Computed values

DFT-r2SCAN gives AgAl (R$\bar{3}$m) (+2.4% [0001] uniaxial strain) a calculated E$_{g}$ of 0.00 eV.
Experimentally, Al0.5In0.5P (alloy, F-43m) has a smallest direct gap of 2.61 eV (film, 6e+17 carriers per cm³, p-type cladding layer in laser structure, photoreflectance). HSE03 predicts that InAlP$_{2}$ (R3m) (-2.4% [11$\bar{2}$0] uniaxial strain) has a calculated E$_{g}$ of 1.53 eV.
As measured, unstrained LaAlO3 (R-3c) has a band gap of 5.6 eV (single crystal, optical measurement). GW (G₀W₀@PBE) predicts that cubic LaAlO3 (Pm-3m) (+1.5% biaxial strain in the (111) plane) has a calculated E$_{g}$ of 4.59 eV.
GW (G₀W₀@PBE) gives silver nitrite (Imm2) a calculated E$_{g}$ of 3.03 eV.
When unstrained GaAs0.5Sb0.5 (alloy, F-43m) is measured, the band gap is 0.81 eV. DFT-PBE predicts that Ga$_{2}$AsSb (Cm) (in the unit cell of Al$_{2}$AsSb) has a calculated E$_{g}$ of 0.00 eV.
DFT-HSE06 gives Pb$_{3}$ZrHf$_{2}$O$_{9}$ (Pm) a calculated E$_{g}$ of 3.70 eV.
HSE06@PBE predicts that Mg3ZnO4 (Pm-3m) has a calculated E$_{g}$ of 4.21 eV.
When In2Ge2O7 (C2/m) at ambient pressure is measured, the band gap is 4.43 eV. PBE0@PBE gives monoclinic indium germanate (under 5 GPa) a calculated E$_{g}$ of 4.50 eV.
DFT-PBEsol predicts that Cd3HgSe4 (R3m) has a calculated E$_{g}$ of 0.00 eV.
B3LYP predicts that BaCaTi2O6 (Imm2) has a calculated E$_{g}$ of 4.07 eV.
DFT-r2SCAN gives Sr$_{2}$ZrTiO$_{6}$ (Pmm2) a calculated E$_{g}$ of 2.97 eV.
Experiment gives unstrained V2O5 (Pmmn) a band gap of 2.1 eV. PBE0 predicts that shcherbinaite (vanadium pentoxide) ((100)-plane biaxial strain: +1%) has a calculated E$_{g}$ of 4.16 eV.
HSE06@PBE gives BaSr2Zr3O9 (P4/mmm) a calculated E$_{g}$ of 5.12 eV.
DFT-PBE predicts that a two-dimensional (2D) nanosheet of HfZrSn$_{4}$S$_{12}$ (uniaxial strain of +2% parallel to the shortest primitive vector) has a calculated E$_{g}$ of 1.13 eV.
r2SCAN+D3(BJ)-ATM predicts that GdPt$_{2}$Si$_{2}$ (I4/mmm) has a calculated E$_{g}$ of 0.00 eV.
HSE06@PBE gives MgZnSn$_{4}$O$_{10}$ (Amm2) ((001)-plane biaxial strain: +2%) a calculated E$_{g}$ of 3.02 eV.
DFT-PBEsol gives Cs2MnTe2 (Ibam) a calculated E$_{g}$ of 0.87 eV.
HSE06@PBE predicts that Zn3In2Si3N8 (Pm) (-1.5% uniaxial strain along [100]) has a calculated E$_{g}$ of 2.03 eV.
GFN1-xTB (tight binding) predicts that WMo3S8 (P-6m2) (-0.75% uniaxial strain along [11-20]) has a calculated E$_{g}$ of 1.06 eV.
DFT-PBEsol gives AuGaS$_{3}$ (Cc) a calculated E$_{g}$ of 0.20 eV.
PW91 predicts that YInGa4N6 (Cm) has a calculated E$_{g}$ of 1.40 eV.
HSE06@PBE gives CaPbZr2O6 (Pmm2) a calculated E$_{g}$ of 4.70 eV.
r2SCAN+SOC predicts that ZnSnAsSb (R3m) (uniaxially strained by +2% along [1$\bar{1}$00], zero transverse strain) has a calculated E$_{g}$ of 0.00 eV.
DFT-PBE gives GaNbO$_{2}$Se$_{2}$ (Cmmm) a calculated E$_{g}$ of 0.00 eV.
DFT (LDA) gives HfZrSe$_{3}$Te (P3m1) a calculated E$_{g}$ of 0.00 eV.
DFT-PBEsol predicts that Ba$_{2}$SrZr$_{3}$O$_{9}$ (Cmmm) (under 5 GPa) has a calculated E$_{g}$ of 3.25 eV.
DFT-HSE06 gives Y2PbSnO6 (R32) a calculated E$_{g}$ of 2.16 eV.
HSE06@PBE gives In$_{2}$Ga$_{2}$S$_{3}$Se (P3m1) ((0001) in-plane biaxial strain of +1.5%, no out-of-plane cell relaxation) a calculated E$_{g}$ of 1.33 eV.
HSEsol predicts that CuBiNF (P3m1) has a calculated E$_{g}$ of 1.05 eV.
Measurements on CaS (Fm-3m) find a band gap of 4.4 eV. DFT-PBE gives rock-salt calcium sulfide a calculated E$_{g}$ of 2.37 eV.
DFT (LDA) predicts that CdSnO$_{2}$ (P2$_{1}$/m) has a calculated E$_{g}$ of 0.53 eV.
DFT-r2SCAN gives Cd$_{2}$Bi (P6/mmm) (in the unit cell of In$_{2}$Bi) a calculated E$_{g}$ of 0.00 eV.